DFT results

| compound | space group | system | theory | remark | result | expt. |
|---|---|---|---|---|---|---|
| Hf2SSe3 | P-3m1 | P-3m1 order with 12% unlike pairs | r2SCAN+rVV10 | doubtful: it includes the strain energy of another functional's geometry | energy measured from that of the P-3m1 ordering with an unlike-pair fraction of 25% -0.055 meV/atom | - |
| cubic perovskite BZO | - | (111) in-plane biaxial strain of -2% | MACE-MPA-0 (machine-learned potential) | - | mean atomic volume 15.1 Å^3/atom | unstrained BaZrO3 (Pm-3m): volume 14.73 Å³/atom (diffraction) |